Computed values

- FeIr2 (space group P21/m): PET-OMat-S (machine-learned potential) volume 13.2 Å³/atom
- MgCu2SiS2TeSe (space group P1): PET-OMat-S (machine-learned potential) volume 21.9 Å³/atom
- silver(I) phosphate (space group P-43m): vdW-DF2 volume 15.9 Å³/atom; vs experimental value: Ag3PO4 (P-43n): volume 13.68 Å³/atom (diffraction)
- NbW3S3Se5 (space group P3m1), -1% biaxial strain in the (0001) plane: GFN1-xTB (tight binding) (remark: doubtful: it relaxed to a cell whose proportions differ from the given one's by over 8%) volume 17.5 Å³/atom
- magnesium germanium nitride (space group Cm): DFT-PBEsol volume 11.8 Å³/atom
- V2Ta3Si4 (space group P2_1/c): DFT-PBEsol volume 14.3 Å³/atom
- VMn2Ge (space group P4/mmm), +2.4% isotropic strain within the (100) plane: OFR2 (remark: doubtful) volume 12.0 Å³/atom
- ZrNbNi2Si4 (space group P4mm): DFT-r2SCAN volume 14.4 Å³/atom
- Pd2AuIn (space group P4/mmm): MACE-MPA-0 (machine-learned potential) volume 17.2 Å³/atom
- CaCu2GeS4 (space group I-42m): PBEsol+D3(BJ) volume 19.0 Å³/atom
- NiPd5C2 (space group C2): DFT-HSE06 volume 12.5 Å³/atom
- C6H6Cl6FeO9Ru2 (space group P-1): r2SCAN+rVV10 volume 15.4 Å³/atom; vs experimental value: volume 16.04 Å³/atom (120 K, diffraction)
- Ni2SSe2 (space group R-3m), at 1.5 gigapascals: DFT (LDA) volume 15.1 Å³/atom
- molybdenum(IV) oxide (space group R3m): rev-vdW-DF2 volume 11.4 Å³/atom; vs experimental value: MoO2 (P21/c): volume 10.96 Å³/atom (diffraction)
- zinc metatitanate (space group R32): DFT-HSE06 volume 10.4 Å³/atom
- Hf5Sb (space group Cmmm), at 0.5 gigapascals: PET-MAD-S 1.6 (machine-learned potential) volume 21.4 Å³/atom